Computed values

Q: What does PBEsol give for tetragonal ZnV2O4?
A: The a is 5.849 Å, the c is 8.392 Å, the ρ_calc is 5.350 g/cm^3 and the mean distance to the closest neighbouring atom is 1.953 Å.
Experimentally, it has a = 5.953, c = 8.374 Å (1.8 K, neutron powder diffraction). Experimentally, ZnV2O4 (spinel, Fd-3m) has a density of 5.16 g/cm³ (X-ray density).

Q: What does MACE-MPA-0 (machine-learned potential) give for tetragonal Fe3Co3Ni2 (P4mm, no. 99) (remark: without LO-TO splitting)?
A: The highest phonon wavenumber at q = 0 (without LO–TO splitting) is 252 cm-1.

Q: What does SevenNet-0 (machine-learned potential) give for hexagonal Ba6AlBiSb (P-6, no. 174) (remark: doubtful: it relaxed to a cell whose proportions differ from the given one's by over 8%)?
A: The atomic volume is 44 Å^3/atom.

Task: estimate the PBEsol result for hexagonal Ti2PSb (P6_3/mmc, no. 194) (-2% strain applied along the [11-20] axis).
Answer: density of states N(E) averaged over approximately E_F ± 0.2 eV 0.350 states/eV per atom, strain-induced change in total energy 3.847 meV per atom and uniaxial stress (tension positive) -3.026 GPa